We ran LDA on the point defect Cd_In (next to 1 S and 3 Te) in monoclinic In2Te2S in Cm (1/12 substitution) (remark: doubtful) and found that its DOS near EF (about ±0.4 eV) is 0.151 states/eV per atom.

We ran BLYP on the point defect O_i^× in rhombohedral Sc2InAlO6 in R3 (40-atom host supercell, chemical potentials taken from the elemental phases) (remark: doubtful: it includes the strain energy of another functional's geometry) and found that its defect formation enthalpy ΔHf is 2.28 eV.

We ran r²SCAN on Pb substituting for Sb in CuMnSb in I-4m2 (1 in 8) and found that its DOS near EF (about ±0.4 eV) is 0.221 states/eV per atom, its total spin magnetic moment of the cell is 0.084 μB and its largest single-site spin moment (m_max) is 4.105 μB.

When a tetragonal Hf2Pd(100) slab in I4/mmm (9.8 Å slab) is calculated with GGA-PBE, the work function φ is 3.68 eV.

When Hf3AlC in Cmcm is calculated with r²SCAN, the DOS near EF (about ±0.4 eV) is 0.491 states/eV per atom.

When the (010) surface of Nb2AsP in Imm2 (6.8 Å film) is calculated with LDA, the work function φ is 4.64 eV.

When the (11-20) surface of Cd4SSeTe2 in R3m (8.8 Å film) is calculated with r²SCAN, the electron affinity (EA) is 4.00 eV.

When a rock-salt NaBr(001) slab (14.8 Å slab) is calculated with PET-MAD-S 1.6+D3(BJ) (machine-learned potential), the surface energy per unit area is 0.27 J/m². When the (001) surface of NaBr (Fm-3m) is measured, the surface energy is 0.178 J/m² ((001) face, extrapolated to 0 K, cleavage or contact angle).

We ran GGA-PBE on the point defect Al_Si (next to 6 Co, 1 Ru and 6 Si) in rhombohedral RuCo3Si4 in R3 (doped with 25% aluminum) and found that its DOS near EF (about ±0.4 eV) is 0.587 states/eV per atom, its spin polarisation near the Fermi level is -21.28 %, its total spin magnetic moment of the cell is 1.553 μB and its largest single-site spin moment (m_max) is 0.484 μB.

When the point defect S_Se^× in hexagonal TaWS2Se2 in P-6m2 (24-atom host supercell, chemical potentials taken from the elemental phases) is calculated with PBE+D3(BJ), the defect formation enthalpy ΔHf is -0.70 eV.

We ran GGA-PBE on a CaF2-type CoSi2(110) slab (7.5 Å slab) and found that its work function φ is 4.91 eV. Measurements on CoSi2 (Fm-3m) find a work function of 4.4 eV.

When the point defect V_Pd^× in cubic NaPd3O4 in Pm-3n (32-atom host supercell, chemical potentials taken from the elemental phases) is calculated with r²SCAN, the defect formation enthalpy ΔHf is 3.44 eV.

When a fcc Ag(111) slab (7.2 Å slab) is calculated with GGA-PBE, the work function φ is 4.42 eV. In the lab, it shows a work function of 4.6 eV (fcc, (111) face, 300 K, UPS secondary electron cutoff).

We ran LDA+U on the point defect Cu_Ni in trigonal H2NiO2 in P-3m1 (1/9 substitution) (remark: doubtful) and found that its total spin magnetic moment of the cell is 15 μB and its largest single-site spin moment (m_max) is 1.708 μB.

When a free-standing 2D crystal of trigonal SbI3 (1-layer-thick film) is calculated with r²SCAN, the calculated band gap is 2.46 eV. In the lab, bulk SbI3 (R-3) shows a band gap of 2.3 eV.

We ran r²SCAN on PdSn4 in Ccce and found that its DOS near EF (about ±0.2 eV) is 0.327 states/eV per atom.

We ran GGA-PBEsol on trigonal Te and found that its mean atomic volume is 32.0 Å3/atom. Measurements on Te (P3121) find a volume of 33.99 Å³/atom (diffraction).

We ran r²SCAN on tetragonal Sr2MnO4 in I4/mmm and found that its largest single-site spin moment (m_max) is 2.731 μB. In the lab, it shows an ordered moment of 2.42 μB (K2NiF4 type, for Mn, along c, neutron diffraction).

We ran AM05 on monoclinic TiWAl6 in C2/m and found that its DOS near EF (about ±0.4 eV) is 0.305 states/eV per atom.

When tetragonal AlGaSb2 in P-4m2 is calculated with HSE (remark: doubtful: it includes the strain energy of another functional's geometry), the energy relative to the composition-weighted average of GaSb and AlSb in their F-43m forms is 1.479 meV atom⁻¹.

We ran GGA-PBE on hexagonal Pt6SiGe2 in P-6 (remark: doubtful: the cell and its end members may not have kept one structure) and found that its energy relative to the composition-weighted average of Pt2Ge and Pt2Si in their P-62m forms is 3.949 meV atom⁻¹.

When monoclinic In4AlSb5 in Cm is calculated with HSE, the calculated band gap is 0.64 eV.

When orthorhombic PtF4 in Fdd2 is calculated with AM05, the calculated band gap is 1.06 eV.

We ran GGA-PBEsol on the (10-10) surface of RuIr2NiAl4 in R-3m (6.0 Å film) and found that its work function φ is 4.66 eV.

When a tetragonal CoCu2(110) slab in I4/mmm (3.5 Å slab) is calculated with GGA-PBEsol, the surface energy per unit area is 2.05 J/m².

When the point defect Se_Cl in rhombohedral K2ClBr in R-3m (1/7 substitution) is calculated with r²SCAN, the unit cell dimension a is 4.610 angstrom, the lattice parameter c is 22.17 angstrom, the average of the 6 shortest interatomic distances from the doping site is 3.312 angstrom and the per-atom volume change ΔV/V0 is 1.473 %.

When the point defect Mn_Cu in tetragonal Cu2O in P42/nnm (doped at 1 in 16, biaxially strained by -1.5% in the (001) plane) is calculated with GGA-PBEsol, the total spin magnetic moment of the cell is 4.031 μB.

When hexagonal Hf in P6/mmm is calculated with LDA, the DOS near EF (about ±0.2 eV) is 0.802 states/eV per atom and the average vF is 3.794 10⁵ m/s.

When the point defect V_N^× (site 6 of 6) in monoclinic GaAlB4N6 in Cm (36-atom host supercell, chemical potentials taken from the elemental phases) is calculated with r²SCAN, the defect formation enthalpy ΔHf is 5.28 eV.

When a free-standing 2D crystal of WMoTe2S2 is calculated with HSE, the calculated band gap is 0.00 eV.

We ran GGA-PBEsol on a rhombohedral CoFe(10-10) slab in R-3m (5.0 Å slab) (remark: doubtful) and found that its DOS near EF (about ±0.2 eV) is 1.288 states/eV per atom.

We ran revPBE+D3(BJ) on a free-standing 2D crystal of monoclinic Bi2Sb2S3Te2Se in Cm (2-layer slab) (remark: doubtful) and found that its valence band maximum below the vacuum level is 4.63 eV.